DFT results

1. Pb2ZrNbO6 [R3m, no. 160]: DFT-PBEsol volume 13.8 Å³ per atom
2. Hg2Zn2Se3Te [C2]: DFT (r2SCAN) volume 27.3 Å³ per atom
3. palladium silicide [Fm-3m, no. 225]: rev-vdW-DF2 volume 15.6 Å³ per atom [experiment: Pd2Si (P-62m): volume 13.94 Å³/atom (diffraction)]
4. VCrNi8 [P4/m]: DFT (LDA) volume 10.2 Å³ per atom
5. MgCdZnTe3 [Imm2, no. 44]: DFT (r2SCAN) volume 32.5 Å³ per atom
6. Ga3Sb2N [Cmc2_1, no. 36]: PET-OMAD-S (machine-learned potential) volume 21.0 Å³ per atom
7. ScNi2Ge2 [I4/mmm, no. 139]: DFT-PBEsol volume 14.7 Å³ per atom
8. Ge2SnS2Se [Cm, no. 8]: SOGGA volume 21.0 Å³ per atom
9. CdHg2S2Se [Cmc21]: r2SCAN+D3(BJ) volume 26.5 Å³ per atom
10. barium cyanamide [R-3m, no. 166], -1% equibiaxial strain in (0001): DFT (r2SCAN) volume 20.2 Å³ per atom
11. Al2BP3 [Imm2, no. 44]: DFT-PBEsol volume 17.1 Å³ per atom
12. CaCd2In [Fm-3m]: PET-OMAD-S (machine-learned potential) volume 23.3 Å³ per atom
13. AgInCl4 [I-4, no. 82], at a pressure of 3 GPa: DFT (r2SCAN) volume 25.2 Å³ per atom
14. BaPt2As [I-42d, no. 122], under uniaxial strain of -1% in the [110] direction: DFT-PBEsol volume 27.0 Å³ per atom
15. Ta4CN3 [Pm, no. 6]: HISS+SOC volume 11.6 Å³ per atom
16. LuBrI2 [P2_1/m, no. 11]: DFT (r2SCAN) volume 39.6 Å³ per atom